We ran DFT (PBE) on B3 aluminum phosphide and found that its lattice constant a is 5.511 Å, its density is 2.299 g/cm³, its mean distance to the nearest neighbour is 2.387 Å and its shortest distance between two atoms is 2.387 Å. As measured, it has a = 5.45 Å (300 K) and a density of 2.4 g/cm³ (cubic, 300 K).
When VNbTaN3 [Amm2, #38] is calculated with DFT (r2SCAN), the lattice constant a is 2.814 Å, the lattice constant b is 2.897 Å and the lattice constant c is 14.92 Å.
When chalcostibite copper antimony disulfide is calculated with DFT (PBE), the lattice constant a is 6.135 Å, the lattice constant b is 3.834 Å, the lattice constant c is 14.49 Å, the density is 4.862 g/cm³, the mean distance to the nearest neighbour is 2.353 Å and the shortest distance between two atoms is 2.299 Å. In experiments on CuSbS2 (Pnma), a = 6.021, b = 3.802, c = 14.501 Å (orthorhombic chalcostibite, powder XRD, on the paper's own axes) and the density is 4.95 g/cm³ (chalcostibite, natural mineral).
When TiGe2O6 [C2/c, #15] is calculated with DFT (PBEsol), the lattice constant a is 10.05 Å, the lattice constant b is 8.901 Å, the lattice constant c is 5.568 Å, the density is 4.095 g/cm³, the mean distance to the nearest neighbour is 1.775 Å and the β of the conventional cell is 109.7 °.
When Cs2PtCl3F3 [Fmm2] is calculated with DFT (r2SCAN), the lattice constant a is 9.217 Å, the lattice constant b is 10.36 Å and the lattice constant c is 9.881 Å.
When P_Te (site 2 of 4) in a sheet of BiSbSeTe2 (1 out of 8) is calculated with DFT (PBE), the lattice constant a is 4.224 Å, the lattice constant b is 7.404 Å, the height between the outermost atoms is 7.434 Å, the mean distance from the doped site to its 6 nearest neighbours is 3.016 Å and the change in area per atom is -1.334 %.
We ran DFT (PBE) on Zr substituting for Ta in monoclinic LaTaO4 [P21/c] (1 in 4) and found that its lattice constant a is 7.771 Å, its lattice constant b is 5.589 Å, its lattice constant c is 7.898 Å, its mean distance from the doped site to its 6 nearest neighbours is 2.106 Å and its change in volume per atom is 1.189 %.
When Cd3Se2Te [P3m1, #156] is calculated with DFT (PBEsol), the lattice constant a is 4.401 Å and the lattice constant c is 21.59 Å.